HSE06 predicts that GdAgOSe (P4/nmm) has a highest spin magnetic moment among all atomic sites of 6.849 μ_B.

AM05 predicts that HfCr$_2$In (P4/mmm) (remark: not the ground state) has a highest spin magnetic moment among all atomic sites of 2.346 μ_B.

PBEsol+SOC gives K$_2$MnBr$_4$ (I4/mmm) (remark: not the ground state) a highest spin magnetic moment among all atomic sites of 4.416 μ_B and a maximum absolute local orbital moment of 0.007 μ_B.

r²SCAN+D3(BJ) gives V$_2$SSe$_3$ (Pmm2) (in the Mo$_2$SSe$_3$ lattice) a highest spin magnetic moment among all atomic sites of 1.127 μ_B.

M08-HX gives RbMgCrI$_6$ (P312) a highest spin magnetic moment among all atomic sites of 3.389 μ_B.

r²SCAN gives Ba$_3$CaRh$_2$O$_8$ (P-3m1) a highest spin magnetic moment among all atomic sites of 0.556 μ_B.

PBEsol+SOC gives CrBrI$_2$ (Ama2) (remark: not the ground state) a highest spin magnetic moment among all atomic sites of 2.989 μ_B and a maximum absolute local orbital moment of 0.059 μ_B.

HISS gives U$_2$CoS$_5$ (C2/c) ((001) in-plane biaxial strain of +4.5%, no out-of-plane cell relaxation) a highest spin magnetic moment among all atomic sites of 1.869 μ_B.

BEEF-vdW predicts that OsCl4 (Cmmm) (+2% biaxial strain in the (001) plane, other dimensions held) has a highest spin magnetic moment among all atomic sites of 1.366 μ_B, a strain energy E$_s$ of 0.748 meV/atom and an average in-plane stress (σ$_{xx}$ + σ$_{yy}$)/2 (tensile > 0) of 0.469 GPa.

r²SCAN predicts that BaVAs$_2$O$_8$ (C2/m) ((001) plane strained biaxially by -0.5%) has a highest spin magnetic moment among all atomic sites of 0.991 μ_B, a strain energy E$_s$ of 0.531 meV/atom and an average in-plane stress (σ$_{xx}$ + σ$_{yy}$)/2 (tensile > 0) of -0.807 GPa.

PBEsol gives Cl3FeRb (Pm-3m) (uniaxial strain ε = -0.75% along [001]) a highest spin magnetic moment among all atomic sites of 3.218 μ_B, a strain energy E$_s$ of 0.220 meV/atom and an applied uniaxial stress (σ > 0 for tension) of -0.408 GPa. As measured, unstrained Cl3FeRb (P63/mmc) has an ordered moment of 2 μB (for Fe, 1.6 K, neutron powder diffraction).

LMBJ predicts that LaMnSbO$_6$ (P312) has a highest spin magnetic moment among all atomic sites of 2.546 μ_B.

mBJ gives NaMnPO$_5$ (P-1) (+4.5% [001]/[010] shear strain) a highest spin magnetic moment among all atomic sites of 2.399 μ_B.

PBEsol gives FeIr2 (C2/m) (spins 120° spiral) a highest spin magnetic moment among all atomic sites of 2.109 μ_B and an energy relative to the FM-initialized state of -22.95 meV per Fe atom.

HSEsol predicts that La$_2$NiSnO$_6$ (P4/mmm) has a highest spin magnetic moment among all atomic sites of 1.709 μ_B.

r²SCAN gives CoSnO$_3$ (R-3) (ε = -3% along [0001], all other strain components zero) a highest spin magnetic moment among all atomic sites of 2.687 μ_B, a strain energy E$_s$ of 8.154 meV/atom and an applied uniaxial stress (σ > 0 for tension) of -7.232 GPa.

HSE06 gives MgFeC$_2$O$_6$ (R-3) a highest spin magnetic moment among all atomic sites of 3.708 μ_B.

PBEsol+SOC predicts that MgVO3 (Cmcm) (-3% biaxial strain in the (010) plane) has a highest spin magnetic moment among all atomic sites of 0.989 μ_B and a maximum absolute local orbital moment of 0.023 μ_B.

HSE06 gives KMoBr$_6$ (R-3m) (in the RbMoBr$_6$ lattice) a highest spin magnetic moment among all atomic sites of 0.915 μ_B.

HSE06 predicts that BaRhSO$_6$ (P312) (+0.75% [0001]/[11-20] shear strain) has a highest spin magnetic moment among all atomic sites of 0.643 μ_B.

MVS gives FeTiO3 (Pnma) (on the lattice of CdTiO3) a highest spin magnetic moment among all atomic sites of 3.775 μ_B. In the lab, unstrained FeTiO3 (ilmenite, R-3) shows an ordered moment of 4 μB (for Fe).

rVV10+U predicts that Sr2CrO3H (Immm) (remark: not the ground state) has a highest spin magnetic moment among all atomic sites of 2.798 μ_B.

HSE06 predicts that LiSmS$_2$ (Fd-3m) has a highest spin magnetic moment among all atomic sites of 5.025 μ_B.

PBEsol predicts that CuZrF6 (I4/m) has a highest spin magnetic moment among all atomic sites of 0.782 μ_B.